Within PBE+D3(BJ), BiTaS₂Se₂ [Cm] (under uniaxial strain of -1.5% in the [010] direction) is found to have an electronic DOS in a window of about ±0.2 eV centered on the Fermi energy of 0.285 states/eV per atom, a strain energy per atom of 1.557 meV per atom and a uniaxial stress (tension positive) of -1.191 GPa.
Within DFT (PBE), CoFe [I4₁/amd] is found to have an electronic DOS in a window of about ±0.2 eV centered on the Fermi energy of 1.032 states/eV per atom, a spin polarization around the Fermi energy of -54.35 % and a max. atomic spin moment m_s of 2.512 μ_B. When CoFe (CuZn type, Pm-3m) is measured, the ordered moment is 3 μB (for Fe, ordered state).
Within r2SCAN+D3(BJ), arsenic triiodide (AsI₃) [R-3] is found to have a unit cell dimension a of 7.193 angstrom, a c lattice constant of 20.66 angstrom and a density ρ of 4.904 g cm⁻³. When it is measured, a = 7.248, c = 21.548 Å (rhombohedral) and the density is 4.73 g/cm³ (hexagonal, 298 K).
A sheet of ZrS2 was studied in HSE06@PBE, where its computed E_g equals 2.00 eV.
Within PET-OMat-S (machine-learned potential), Cs₂PtC₂ [P-3m1] (-1.5% biaxial strain parallel to (10-10)) is found to have a cell volume per atom of 29.5 Å^3/atom. Experiment gives unstrained Cs2PtC2 (P-3m1) a volume of 28.71 Å³/atom (diffraction).
Within rVV10, WTe₃O₁₂ [Pmm2] is found to have a cell volume per atom of 12.3 Å^3/atom.
An atomically thin sheet of MnBiSbTe₄ was studied in DFT (PBE), where its max. atomic spin moment m_s equals 4.086 μ_B.
Within DFT (PBEsol), zinc selenite (ZnSeO₃) [Pbca] (under uniaxial strain of +2.25% in the [100] direction) (remark: doubtful: the k-points may have missed a band edge, or a crossing of bands) is found to have a CBM effective mass of 1.08 m_0.